Crystal	Symmetry	Case	Theory	Remark	Result	expt.
monoclinic CrPtRh2	#12	-	DFT (LDA)	-	density of states within about 0.4 eV of the Fermi level 1.110 states/eV per atom; spin polarisation near the Fermi level 42.60 %; largest spin moment on one atom 2.161 μB	-
monoclinic CCo2Si2Y2	#12	at a pressure of 1.5 GPa	DFT-PBEsol	-	calculated band gap 0.00 eV	-
monoclinic CCrN2Nb2	#6	-	DFT-r2SCAN	-	density of states within about 0.4 eV of the Fermi level 0.324 states/eV per atom; highest zone-centre vibration of the computed cell 699.3 cm⁻¹	-
tetragonal Ge2LaPdSi	#107	-	DFT-r2SCAN	without LO-TO splitting	highest zone-center phonon 332 cm-1	-
CrIr3	Pm-3m	+3% uniaxial strain along [111]	DFT-HSE06	doubtful	calculated band gap 0.00 eV	-
monoclinic gallium niobate	#12	ε_biax = +1.5% in the (010) plane	DFT-PBEsol	without LO-TO splitting	highest zone-center phonon 876 cm-1	-
rhombohedral Pb4SSe2Te	#160	-	PET-OMat-S (machine-learned potential)	-	elastic constant C44 35.22 GPa; Poisson's ratio (Hill average) 0.281; longitudinal speed of sound in a polycrystal 3.045 km/s; transverse speed of sound in a polycrystal 1.680 km/s; elastic Debye temperature 178.3 K	-
hexagonal C8La	#191	-	N12-SX	-	density of states within about 0.2 eV of the Fermi level 0.135 states/eV per atom	-
tetragonal Na2O4PTl	#121	-	HSEsol	-	lowest optical phonon at the zone centre (negative if imaginary) -37.73 cm⁻¹	-
orthorhombic ordered Hg0.5Zn0.5Se	#26	-	DFT-r2SCAN	-	calculated band gap 0.41 eV	-
wurtzite zinc oxide	-	under uniaxial strain of -0.5% in the [1-100] direction	PET-OMAD-S+D3(BJ) (machine-learned potential)	without LO-TO splitting	highest zone-center phonon 540 cm-1	unstrained ZnO (P63mc): highest zone-centre phonon 551.7 cm⁻¹ (single crystal, 10 K, inelastic neutron scattering)
layered hexagonal MgMoN2	-	ε_biax = -3% in the (10-10) plane	SevenNet-0 (machine-learned potential)	-	energy relative to the unstrained cell 27.32 meV/atom; mean in-plane stress, positive in tension -15.21 GPa	-